Formula, Space group, Case, Method, Remark, Result, measured
GeS3Y4, "R-3m, rhombohedral", -, DFT-r2SCAN, -, theoretical density 4.86 g/cm³; energy relative to the most stable decomposition products 61 meV/atom; E_coh 5.63 eV per atom; Fermi-level density of states 0.26 per eV per atom, -
orthorhombic MgSiN2, Pna21, start: r²SCAN, GW (G₀W₀@r²SCAN), -, calculated band gap E_g 6.28 eV, band gap = 5.6 eV (X-ray emission and absorption)
Cu23Lu6, "Fm-3m, cubic", -, DFT-r2SCAN, -, formation energy E_f of the most favorable swap defect between two different elements 1.58 eV, -
NNb54, "P4/mmm, tetragonal", without spin polarization, DFT-r2SCAN, -, mean atomic volume 17.8 Å³ per atom, -
HfPtZn2, "Fm-3m, cubic", -, DFT-r2SCAN, -, net magnetic moment μ 0.00 μB/atom, -
Na2Se2Zn, "Ibam, orthorhombic", -, G0W0 with spin-orbit coupling, -, calculated band gap E_g 3.58 eV, "band gap = 2.9 eV (powder, diffuse reflectance)"
Ba6CeO8, Fm-3m, -, r²SCAN+rVV10, -, net magnetic moment μ 0.00 μB/atom, -
InO27Sr26, "Fm-3m, cubic", -, r²SCAN0, the magnetic order is undecided, maximum magnetic moment on an individual atom 0.24 Bohr magnetons; net magnetization 0.01 T, -
PtSe7Ta2, "C2/m, monoclinic", -, vdW-DF3-opt2, -, theoretical density 8.38 g/cm³; Fermi-level density of states 0.11 per eV per atom, -
Ba2HfO6Ti, "P4mm, tetragonal", -, r²SCAN+rVV10, -, theoretical density 7.26 g/cm³; energy relative to the most stable decomposition products 2 meV/atom; E_coh 6.92 eV per atom, -
AgBHg2Se4, "I-42m, tetragonal", -, r²SCAN+rVV10, -, net magnetic moment μ 0.00 μB/atom, -
MgSSeZn, "P3m1, trigonal", -, DFT-r2SCAN, -, net magnetic moment μ 0.00 μB/atom, -